First-principles data

r2SCAN+rVV10 gives PaCe$_2$K$_3$S$_6$ in C2/m a volume per atom of 27.4 Å³/atom.

r2SCAN+U gives VZnMg$_{30}$O$_{32}$ in P4/mmm an average partial charge on magnesium by Bader partitioning of 1.74 e, an average partial charge on zinc by Bader partitioning of 1.30 e, an average partial charge on vanadium by Bader partitioning of 1.44 e and an average partial charge on oxygen by Bader partitioning of -1.72 e.

hybrid DFT (HSE06) gives ZnNaPOS$_3$ in P1 a calculated electronic band gap of 4.41 eV.

r2SCAN+rVV10 gives AsS in P2$_1$2$_1$2$_1$ a shear modulus G of 5.2 GPa, an elastic modulus of 13.1 GPa, a Poisson ratio (ν) of 0.26, a density of 3.21 g/cm³, a hydrostatic bulk modulus of 8.8 GPa and a universal anisotropy index (5G_V/G$_R$ + K$_V$/K$_R$ − 6) of 0.40. In the lab, AsS (P21/c) shows a bulk modulus of 8.1 GPa (energy-dispersive X-ray diffraction). In the lab, AsS (pararealgar, P21/c) shows a density of 3.5 g/cm³ (from X-ray cell).

DFT (r2SCAN) predicts that LuFe2B2 in I4/mmm has a volume per atom of 11.0 Å³/atom.

DFT (r2SCAN) gives Ta6CrRh in I4/mmm an average atomic basin volume of tantalum from Bader analysis of 16.6 Å^3, an average atomic basin volume of chromium from Bader analysis of 13.6 Å^3 and an average atomic basin volume of rhodium from Bader analysis of 19.6 Å^3.

r2SCAN+rVV10 predicts that BiCa$_3$P in C2/c has a CBM effective mass of 0.21 mₑ.

r2SCAN shifted to the HSE06 gap predicts that AlAgLa$_2$S$_5$ in Cmc2$_1$ has an index of refraction for a-polarized light (589 nm) of 2.80, a refractive index for 589 nm light polarised parallel to the b-axis of 2.84 and a refractive index at 589 nm for light polarized along c of 2.80.